DFT results

ScInSe3 (Cmc21) was studied in rev-vdW-DF2, where its volume equals 25.6 Å^3/atom. Within r²SCAN, α-Mg3N2 is found to have a volume of 12.2 Å^3/atom. Sn2Nb2O7 (Cc) was studied in r²SCAN+rVV10, where its volume equals 13.9 Å^3/atom. Dy2O3 (R-3c) was studied in r²SCAN, where its volume equals 14.5 Å^3/atom. Experiment gives Dy2O3 (Ia-3) a volume of 15.01 Å³/atom (diffraction). Within r²SCAN, Ta6BCN (P312) is found to have a volume of 13.9 Å^3/atom. Ra3H (P6322) was studied in r²SCAN, where its volume equals 50.3 Å^3/atom. Within r²SCAN+rVV10, In2SiO5 (P-1) is found to have a volume of 12.1 Å^3/atom. ZrRhSb (Pnma) was studied in r²SCAN, where its volume equals 19.1 Å^3/atom. Ca6Cu6BiP5 (P-62m) was studied in r²SCANh, where its volume equals 19.5 Å^3/atom. Within r²SCAN, La3SbN2 (Cmcm) is found to have a volume of 25.5 Å^3/atom. Cu2CdSiS4 (Pc) was studied in r²SCAN+rVV10, where its volume equals 18.9 Å^3/atom. Experimentally, Cu2CdSiS4 (Pmn21) has a volume of 19.24 Å³/atom (diffraction). Within r²SCAN+rVV10, SiS2 (Pna21) is found to have a volume of 21.5 Å^3/atom. In the lab, SiS2 (I-42d) shows a volume of 21.34 Å³/atom (diffraction). CsZr12Ge12Sb8Te4 (I4/mmm) was studied in r²SCAN+rVV10, where its volume equals 22.1 Å^3/atom. Within r²SCAN, LiBTeO5 (C2/c) is found to have a volume of 9.7 Å^3/atom. Within r²SCAN, SrIrZn (Cmcm) is found to have a volume of 21.2 Å^3/atom. Within r²SCAN+rVV10, RbKBa4O5 (P2/m) is found to have a volume of 21.9 Å^3/atom.